Simulation summary

alpha-GeSe, 2D slab, 2 layers thick; rev-vdW-DF2; VBM depth below vacuum 4.72 eV; vs lab value: GeSe (orthorhombic (GeS-type, Pnma)): ionisation energy = 5.47 eV (photoemission)
trigonal Si$_{3}$CGe$_{2}$ (space group P3m1), (11-20) surface, 3.6 Å thick layer; PBE; VBM depth below vacuum 4.90 eV
orthorhombic GeSiO$_{4}$ (space group Pmn2$_{1}$), (100) surface, 4.2 Å thick layer; PBE; VBM depth below vacuum 7.22 eV
trigonal SnSi$_{3}$ (space group P3m1), (11-20) surface, d$_{slab}$ = 8.1 Å, hydrogen termination; HSE03; VBM depth below vacuum 5.06 eV
delta-H$_{4}$NBr, (110) surface, 11.2 Å thick layer; PBEsol; VBM depth below vacuum 5.64 eV
rock-salt SrO (space group Fm-3m), (001) surface, 15.4 Å film; r2SCAN; VBM depth below vacuum 3.73 eV
orthorhombic ZnGeN2 (space group Pna21), (100) surface, 8.2 Å film; rSCAN; VBM depth below vacuum 5.77 eV
Si3C (space group P3m1), (11-20) surface, 6.8 Å film; r2SCAN+D4; VBM depth below vacuum 4.85 eV
hexagonal HCdOCl (space group P6$_{3}$mc), (11-20) surface, 9.1 Å thick layer; PBEsol; VBM depth below vacuum 7.03 eV
hexagonal TiSiC$_{2}$ (space group P6$_{3}$mc), (11-20) surface, 7.9 Å thick layer; PBE; VBM depth below vacuum 4.17 eV
Cs2BrI (space group P4/mmm), (110) surface, 6.2 Å film; r2SCAN; VBM depth below vacuum 5.40 eV
cubic CaSO$_{4}$ (space group F-43m), (110) surface, 6.0 Å thick layer; PBE; VBM depth below vacuum 7.41 eV
β-cristobalite SiO$_{2}$ (space group I-42d), (110) surface, 8.8 Å thick layer; PBE0@PBE; VBM depth below vacuum 9.90 eV; vs lab value: SiO2 (amorphous): ionisation energy = 9.4 eV
monoclinic Ga$_{3}$As$_{2}$Sb (space group C2), (100) surface, 12.4 Å thick layer; HSE06@PBE; VBM depth below vacuum 5.06 eV
monoclinic NaGeI$_{3}$ (space group P2$_{1}$/m), 2D slab, 1 ML; PBE0@PBE; VBM depth below vacuum 6.91 eV
rutile HfO2 (space group P42/mnm), (001) surface, 6.4 Å film; WC; VBM depth below vacuum 6.46 eV
trigonal GaInSe$_{2}$ (space group P-3m1), 2D slab, 4 layers thick; PBEsol+D3(BJ); VBM depth below vacuum 5.14 eV
hexagonal ScLa$_{3}$Ge$_{3}$ (space group P-6m2), (11-20) surface, 9.4 Å thick layer; r2SCAN; VBM depth below vacuum 3.03 eV
InAs, (110) thin film, approximately 9 Å thick; HSE06@PBE (remark: doubtful: the k-mesh, or the interpolation on it, may be too coarse); VBM depth below vacuum 5.23 eV
SrPbCl4, (11-20) film, about 8 Å thick ({110} on the underlying cubic axes), with Ge for the outermost Pb; r2SCAN; VBM depth below vacuum 6.69 eV
AlAs, (110) surface, 12.2 Å thick layer; BLYP; VBM depth below vacuum 5.12 eV; vs lab value: AlAs (F-43m): ionisation energy = 6 eV
hexagonal ZnS, (10-10) surface, 6.6 Å thick layer; HSE06@PBE; VBM depth below vacuum 6.80 eV; vs lab value: ZnS (phase not stated): ionisation energy = 7.5 eV
tetragonal AlIn$_{2}$Sb$_{3}$ (space group I-4m2), (100) surface, 4.5 Å thick layer; PBEsol+D3(BJ); VBM depth below vacuum 4.80 eV
hexagonal LiNa$_{3}$S$_{4}$ (space group P-6m2), (11-20) surface, 6.5 Å thick layer; PBE+D3(BJ); VBM depth below vacuum 4.17 eV
GeS, 2D slab; LDA; VBM depth below vacuum 5.47 eV
tetragonal ZrO$_{2}$ (space group P4$_{2}$/nmc), (100) surface, 9.0 Å thick layer; PW91; VBM depth below vacuum 5.06 eV
anosovite-type Ta$_{3}$N$_{5}$, (001) surface, 5.2 Å thick layer; PBE; VBM depth below vacuum 5.27 eV; vs lab value: Ta3N5 (orthorhombic, Cmcm): ionisation energy = 6.2 eV (nanostructure, UPS)
monoclinic BaTeO$_{3}$ (space group P2$_{1}$/m), (001) surface, 6.8 Å thick layer; LDA; VBM depth below vacuum 5.37 eV
CsKS (space group F-43m), (110) surface, 10.9 Å film; PBE+D3(BJ); VBM depth below vacuum 3.15 eV
tetragonal InTe (space group I4/mcm), (101) surface, 8.1 Å thick layer; PBE; VBM depth below vacuum 4.21 eV
rock-salt NaF (space group Fm-3m), (001) surface, 4.7 Å thick layer; PBEsol; VBM depth below vacuum 6.76 eV
SnGe2 (space group P3m1), (11-20) surface, 4.2 Å film, hydrogen-capped; PBEsol; VBM depth below vacuum 4.89 eV